When C$_{4}$I$_{2}$F$_{6}$Te (C2/c) is calculated with r²SCAN+D4, the V/N is 21.2 Å³ per atom.
When TaPd (P4/nmm) (+1.5% biaxial strain in the (001) plane) is calculated with PET-MAD-S 1.6 (machine-learned potential), the V/N is 16.6 Å³ per atom.
We ran r²SCAN+D3(BJ) on CuPt-ordered In2AsSb (R3m) (at 6 GPa) and found that its V/N is 28.5 Å³ per atom.
We ran rMS-RPBEl on PbMg$_{2}$Se$_{2}$Te (P3m1) and found that its V/N is 25.6 Å³ per atom.
When Sc$_{2}$PdAuGa$_{4}$ (Amm2) is calculated with TM, the V/N is 16.9 Å³ per atom.
When IrCo$_{3}$Ni$_{4}$Ge$_{4}$ (P3m1) is calculated with r²SCAN, the V/N is 12.1 Å³ per atom.
We ran LDA on CN (Pnnm) (at 8 GPa) and found that its V/N is 6.0 Å³ per atom.
When KAu2P (I-42d) (-0.75% biaxial strain in the (001) plane) is calculated with TPSS, the V/N is 31.2 Å³ per atom.
When Ca$_{3}$SiO (Imma) (-1% uniaxial strain along [010]) is calculated with PBEsol, the V/N is 20.2 Å³ per atom. As measured, unstrained Ca3SiO (Pnma) has a volume of 20.98 Å³/atom (diffraction).
We ran HSE06 on LuBiC3N6 (R3) (-1% biaxial strain in the (0001) plane) and found that its V/N is 16.2 Å³ per atom.
We ran HSE06 on BaCrO$_{4}$ (I4$_{1}$/a) and found that its V/N is 15.7 Å³ per atom. In experiments on BaCrO4 (Pnma), the volume is 15.38 Å³/atom (diffraction).
When tetragonal Zn$_{2}$TiO$_{4}$ (+0.75% biaxial strain in the (001) plane) is calculated with PBEsol, the V/N is 10.8 Å³ per atom. Measurements on unstrained Zn2TiO4 (P4322) find a volume of 10.81 Å³/atom (diffraction).
When Cu2AlGaSe4 (I-4) is calculated with PET-OMAD-S (machine-learned potential), the V/N is 21.4 Å³ per atom.
When La$_{3}$RuSn (Pm$\bar{3}$m) (at 4 GPa) is calculated with vdW-DF-cx, the V/N is 29.7 Å³ per atom.
We ran r²SCAN on In$_{5}$Ga$_{3}$N$_{4}$As$_{4}$ (R3m) and found that its V/N is 19.7 Å³ per atom.
When Cs$_{4}$IrS$_{4}$ (C2/m) is calculated with HISS (remark: not the ground state), the V/N is 35.9 Å³ per atom.